First-principles data

Q: What does r2SCAN give for orthorhombic nickel germanide?
A: The volume is 13 Å³ per atom.
In experiments on it, the volume is 13.40 Å³/atom (diffraction).

Task: estimate the r2SCAN result for the (103) surface of YMnAl (Imma).
Answer: work function 3.5 eV

Task: estimate the PBEsol+DMFT at 600 K with a fixed double counting result for Fe2TiGa (Fm-3m).
Answer: magnetic ions' share of the states at the poorer edge of the gap by DMFT, taken as 0 if there is no gap or a wide band sets it 0.00 % and mean lasting moment of the Fe atoms by DMFT 0.59 μB

Q: What does HSE06 give for BaLa$_{2}$Y$_{2}$O$_{7}$ (Cmc2$_{1}$, orthorhombic)?
A: The net magnetic moment is 0.0 μB per atom.

Q: What does r2SCAN give for the (130) facet of RbBiO$_{2}$ (C2/c, monoclinic)?
A: The surface energy is 0.3 J/m².

Task: estimate the a fit to the RPA's screening (on r2SCAN's bands) result for AgBSe$_{2}$ (I-42d, tetragonal).
Answer: inverse range of the screening 1.33 Å⁻¹

Task: estimate the r2SCAN result for Sr$_{2}$Mg$_{2}$P$_{3}$ (C2/m, monoclinic).
Answer: computed band gap 0.8 eV

Q: What does PBEsol give for the (11-1) surface of TiV5 (C2/m)?
A: The work function is 4.0 eV.

Q: What does r2SCAN+rVV10 give for MgHgTe2 (R3m)?
A: The net magnetic moment is 0.0 μB per atom.

Task: estimate the r2SCAN result for C15 NaPt$_{2}$ (Fd-3m, cubic).
Answer: density 12.99 g/cm³, energy above competing phases -200 meV/atom, cohesive energy 4.58 eV/atom and states at Fermi level 0.35 per eV per atom

Q: What does r2SCAN give for the (210) facet of ordered CuBSe$_{1.5}$S$_{0.5}$ (C2, monoclinic)?
A: The surface energy is 0.4 J/m².

Task: estimate the HSE06 result for CsCoAlF$_{6}$ (Imma, orthorhombic).
Answer: largest atomic moment 2.65 μB, magnetisation 0.00 T and lead of parallel spins over the best other order -3 meV per magnetic atom

Task: estimate the r2SCAN result for Fe$_{3}$Zn$_{5}$ (Cmmm, orthorhombic).
Answer: bulk modulus 126 GPa

Q: What does r2SCAN give for Nb$_{5}$B$_{6}$ (Cmmm, orthorhombic)?
A: The net magnetic moment is 0.0 μB per atom.

Q: What does HSE06 under pressure (with r2SCAN's cells and pressures) give for NdNb2O6F (Imma) (remark: 4f levels left out)?
A: The least direct HSE06 gap's slope with the logarithm of the volume is -3.85 eV.

Task: estimate the r2SCAN+rVV10 result for CrMoS$_{4}$ (P-6m2, hexagonal).
Answer: net magnetic moment 0.0 μB per atom

Q: What does r2SCAN give for Ti$_{4}$SiN$_{3}$ (P6$_{3}$/mmc, hexagonal)?
A: The volume is 11 Å³ per atom.

Task: estimate the r2SCAN result for YIn(AsO$_{4}$)$_{2}$ (I-4m2, tetragonal).
Answer: volume 13 Å³ per atom

Q: What does r2SCAN give for La$_{3}$PdIn (Pm-3m, cubic)?
A: The net magnetic moment is 0.0 μB per atom.

Q: What does r2SCAN+U give for Na$_{4}$CrO$_{5}$ (I4, tetragonal)?
A: The formation energy is -1.8 eV per atom.

Task: estimate the r2SCAN result for NaSrYH$_{6}$ (P3, trigonal).
Answer: formation energy -0.6 eV per atom

Task: estimate the G0W0 with spin-orbit coupling result for TlSeS (C2/c, monoclinic).
Answer: computed band gap 1.4 eV

Q: What does r2SCAN give for the (010) surface of Pd2Au5 (C2/c)?
A: The work function is 5.2 eV.

Q: What does r2SCAN give for NaPd$_{3}$H$_{2}$ (P4/mmm, tetragonal)?
A: The density is 8.44 g/cm³, the energy above competing phases is 47 meV/atom, the cohesive energy is 3.17 eV/atom and the states at Fermi level is 0.26 per eV per atom.